DFT results

crystal, space group, system, functional, remark, volume [Å³ per atom], expt.
Al4NiCo2Ru, P4/mmm, +2.4% biaxial strain in the (100) plane, r2SCAN, doubtful, 12.4, -
Ni3Fe4Pt, C2, +4.5% uniaxial strain along [100], PET-OMat-S (machine-learned potential), -, 12.1, -
ZnHg4Se4Te, Imm2, -, GAM, -, 32.5, -
TiB, Pnma, +3% uniaxial strain along [100], PBEsol, -, 10.6, unstrained TiB (Pnma): volume 10.67 Å³/atom (diffraction)
Cd2Ba3P4, C2/m, -, HSE06, -, 26.3, -
VSc2PO8, I-4m2, at 1.5 GPa, r2SCAN, -, 11.1, -
C3H7PO2, P-1, at 4 GPa, MACE-MPA-0+D3(BJ) (machine-learned potential), -, 8.8, -
PtGaAlIn6O8, F-43m, -, MACE-MPA-0 (machine-learned potential), -, 15.2, -
Nb3Mo3GaGe, R3, -, r2SCAN, -, 16.0, -
Hg2PbTe3, P-3m1, -, r2SCAN, -, 30.2, -
C22H8S6, P-1, at 1 GPa, rVV10, -, 11.3, "C22H8S6 (P-1) at ambient pressure: volume 12.17 Å³/atom (298 K, diffraction)"
H-type La2Si2O7, -, +1.5% uniaxial strain along [010], r2SCAN, -, 13.4, unstrained La2Si2O7 (P-1): volume 13.17 Å³/atom (diffraction)
Mg2SnTe4, I-42m, -, HSE06, -, 36.5, -
NiPtCo2, P4/mmm, -, MACE-MPA-0 (machine-learned potential), -, 12.3, -
Zr2TiMo9, Immm, -, r2SCAN, -, 16.5, -
Au3NbS3Se, R3m, -, LDA, -, 24.8, -
SnSi7C2Ge6, R3m, -1.6% biaxial strain in the (0001) plane, PET-OMat-S (machine-learned potential), -, 19.2, -
SiGe2N4, P21/m, -, PET-OMat-S (machine-learned potential), -, 12.0, -
CmS2, P21/m, +1.6% uniaxial strain along [001], r2SCAN, -, 21.0, -
La4Ni6Pt2SiGe7, I-42m, -, SevenNet-0 (machine-learned potential), -, 17.8, -
Hf2LiCl6, P-31m, at 0.5 GPa, OFR2, -, 20.5, -
Mn2Ge, P63/mmc, -, LDA, doubtful, 11.6, -
Sc2CI2, P-3m1, -, HSE06+D3(BJ), -, 21.9, -
LaGdNi4Ga2, P-6m2, at 4 GPa, PBEsol, -, 16.2, -
Fr2HfF6, P-3m1, -, r2SCAN, -, 20.4, -
In4Rh2IrBa, R-3m, -, PET-OMAD-S (machine-learned potential), -, 22.0, -
NaHSe, P21/m, -, PBE0, -, 19.6, -
CuC2N3, Cmcm, +2% uniaxial strain along [001], rev-vdW-DF2, -, 13.5, -
C12H16Cl2AuN4O2, P-1, at 8 GPa, r2SCAN+D3(BJ), -, 7.7, -
C9H6FNO3S, P-1, -, LDA, -, 9.6, "volume 11.53 Å³/atom (298 K, diffraction)"
Cu2Pd3Mg, P-3m1, -, r2SCAN, -, 13.9, -
Li2SiWO6, R3, -, PBE0+SOC, -, 9.7, -